Simulation summary

ordered InP0.25As0.5Sb0.25 (Pmm2) by GFN1-xTB (tight binding) => volume 29 Å³/atom
ZrSi3O8 (C2/m) by PET-OMat-S (machine-learned potential) => volume 9 Å³/atom
calomel (mercury monochloride) by r2SCAN+D3(BJ) => volume 27 Å³/atom; vs observed: volume = 27.35 Å³/atom (diffraction)
TiSiC2 (P6_3mc), external pressure of 4 GPa by DFT (PBE) => volume 12 Å³/atom
Hf3NbC2N2 (Cm), -3% uniaxial strain along [001] by DFT (PBE) => volume 12 Å³/atom
Li2NiCo3O8 (R3m), external pressure of 4.5 GPa by DFT (PBE) => volume 9 Å³/atom
ordered In0.25Ga0.75Se (P3m1) by PBE+D3(BJ) => volume 26 Å³/atom
yttrium sesquioxide (R3m) by r2SCAN meta-GGA => volume 15 Å³/atom; vs observed: Y2O3 (Ia-3): volume = 14.87 Å³/atom (diffraction)